Calculated properties

PbSiCl6 (No. 5), +2.4% uniaxial strain along [100]; PBE+D3(BJ); volume 28.3 Å³/atom
MnCaSrF6 (No. 41); PBE+U; volume 14.6 Å³/atom
tungstenite (WS2) (No. 194); GFN1-xTB (tight binding) (remark: doubtful: it relaxed to a cell whose proportions differ from the given one's by over 8%); volume 17.1 Å³/atom; vs measured: volume = 17.68 Å³/atom (diffraction)
AlV2Ti2N3 (No. 186); GFN1-xTB (tight binding); volume 9.4 Å³/atom
body-centered cubic Mo, +2.4% biaxial strain in the (001) plane; PBE; volume 16.3 Å³/atom; vs measured: unstrained Mo (Im-3m): volume = 15.57 Å³/atom (diffraction)
Cr3WO8 (No. 65), +1.6% biaxial strain in the (001) plane; MACE-MPA-0 (machine-learned potential); volume 11.0 Å³/atom
ZnHgCdS3 (No. 156), -1% biaxial strain in the (0001) plane; PET-MAD-S 1.6 (machine-learned potential); volume 23.3 Å³/atom
AgPd2AuGe2 (P3m1); MACE-MPA-0 (machine-learned potential); volume 17.0 Å³/atom
Hg2La (No. 191); r2SCAN; volume 26.6 Å³/atom; vs measured: volume = 25.83 Å³/atom (diffraction)
Pb2CGe (No. 8); r2SCAN; volume 23.9 Å³/atom
Ti3Ca2BaO9 (No. 65); PBEsol; volume 11.8 Å³/atom
ZnO (No. 136); PBE+D3(BJ); volume 12.6 Å³/atom; vs measured: ZnO (P63mc): volume = 11.80 Å³/atom (diffraction)